Computed values

Compound & Symmetry & System & Functional & Remark & Result & expt. \\
\hline
Ba2SrIn & P4/mmm & - & HSE06 & - & elastic Debye temperature θ_D 141.2 K & - \\
Hg3Zn3Se4Te2 & Cm & at 0.5 GPa & PBEsol & - & volume 27.1 A^3/atom & - \\
YAl₂N₃ & Imm2 & - & r2SCAN+rVV10 & - & volume 12.5 A^3/atom & - \\
RbKTl2Br4 & P2/m & - & LDA & - & CBM effective mass 0.38 mₑ & - \\
Y₆Ag₃AuIn₂ & I4mm & - & PBEsol & - & volume 23.7 A^3/atom & - \\
Ti6ZnSi & Pm-3 & - & PBEsol & - & E_f -0.33 eV atom⁻¹ & - \\
BaRh₆Si₄ & P-6m2 & - & SOGGA & - & DOS near E_F (about ±0.4 eV) 0.358 states/eV per atom & - \\
Mg₃Zn₃GeO₈ & C2/m & - & r2SCAN+D3(BJ) & - & E_f -2.23 eV atom⁻¹ & - \\
InAl₂P₂As & I-4m2 & - & GFN1-xTB (tight binding) & - & VRH shear modulus G 27.43 GPa; E_Hill 72.60 GPa; elastic modulus C11 111.7 GPa; elastic modulus C12 42.25 GPa; elastic modulus C13 57.63 GPa; elastic modulus C33 80.75 GPa & - \\
NaCaP & F-43m & - & LDA (VWN) & doubtful & hole conductivity effective mass (directional harmonic mean) 3.352 mₑ & - \\
LaAuInGa₂ & Imm2 & - & BLYP & - & DOS near E_F (about ±0.2 eV) 0.416 states/eV per atom & - \\
fluorite-type SrCl2 & Fm-3m & -3% biaxial strain in the (001) plane & HSE06@PBE & - & calculated band gap E_g 6.61 eV & unstrained SrCl2 (Fm-3m): band gap 7.5 eV (Cl K and L2) \\
Mo₅W₄ & P-3m1 & - & PBEsol & without LO-TO splitting & highest Γ-point phonon frequency 254 cm-1 & - \\
γ-InSe & R3m & - & r2SCAN+D3(BJ) & - & frequency of the lowest Γ-point optical mode (negative values denote imaginary frequencies) 40.55 cm-1; average κ_L at room temperature 8.717 W/(m K); lattice thermal conductivity perpendicular to the c axis at room temperature 12.31 W/(m K); lattice thermal conductivity parallel to c (300 K) 1.534 W/(m K); isotropic average of the lattice thermal conductivity tensor at room temperature in the absence of isotopic disorder 8.899 W/(m K) & thermal conductivity 8.5 W/(m K) (in the basal plane, 295 K, beam-offset time-domain thermoreflectance), thermal conductivity 1.74 W/(m K) (γ, along c) \\
Ga₂Se₃ & I4₁md & (001) biaxial strain, ε = +1.2% & r2SCAN & - & low-frequency dielectric constant 8.0 & - \\
Zr₃C₂ & C2/m & - & HSE06 & - & DOS near E_F (about ±0.2 eV) 0.305 states/eV per atom & - \\
B11 TiAg & P4/nmm & - & LDA & doubtful & mean Fermi speed 3.626 10⁵ m/s & - \\
SiN₂ & Pa-3 & +1% axial strain in the [110] direction & r2SCAN+D3(BJ) & - & volume 7.3 A^3/atom & - \\
ordered W₀.₅Mo₀.₅Pt & Pmmm & - & LAK & - & E_f -0.18 eV atom⁻¹ & - \\
Nb₂W₃Al & R-3m & same cell size and shape as Nb₂V₃Al & r2SCAN & - & resistivity ρ at 300 K 13.9 μΩ-cm & - \\
hexagonal Al₄SiC₄ & - & (0001) biaxial strain, ε = -1.5% & DD-PBE0 & - & calculated minimum vertical band gap 2.679 eV & unstrained Al4SiC4 (hexagonal wurtzite-type Al4SiC4, P63mc): smallest direct gap 3.2 eV (phase modulated spectroscopic ellipsometry) \\
SrAuSb & P-6m2 & +1.6% uniaxial strain along [11-20] & MACE-MPA-0 (machine-learned potential) & - & strain-induced change in total energy 1.791 meV/atom; uniaxial tensile stress (negative in compression) 1.240 GPa & - \\
Ti2Cu2Si2AsP & P4mm & - & LAK & - & volume 14.4 A^3/atom & - \\
NbMnRuIr & F-43m & - & HSE06 & - & calculated band gap E_g 0.00 eV & - \\
RbTlAu₂I₄ & I222 & - & SevenNet-0 (machine-learned potential) & - & volume 45.8 A^3/atom & - \\
ordered Hg₀.₄Cd₀.₆ & C2/m & - & PBEsol & - & crystallographic density D_x 11.21 g/cc; mean distance to the closest neighbouring atom 2.859 Å; a-axis lattice constant 9.318 Å; b lattice parameter 4.073 Å; unit cell dimension c 6.910 Å; interaxial angle β in the conventional cell 123.4 degrees & - \\
B19 WIr & - & (001) biaxial strain, ε = +1.6% & r2SCAN+SOC & - & volume 15.2 A^3/atom & unstrained WIr (Pmma): volume 14.78 Å³/atom (diffraction) \\
Ir₈PdPt & P4/m & - & r2SCAN & - & a-axis lattice constant 6.100 Å; unit cell dimension c 3.858 Å; crystallographic density D_x 21.28 g/cc; mean distance to the closest neighbouring atom 2.690 Å & - \\
CdSnTeO6 & P312 & - & HSE06 & - & calculated band gap E_g 3.31 eV & - \\
FeNi₇ & Fm-3m & - & PBEsol & without LO-TO splitting & highest Γ-point phonon frequency 312 cm-1 & - \\
HfSnPtSe₆ & R3 & P = 1.5 GPa & HSE06+D3(BJ) & - & calculated band gap E_g 0.88 eV & - \\
Mg₄Zn₂Te₃S₃ & P1 & - & PBEsol & - & low-frequency dielectric constant 8.9 & - \\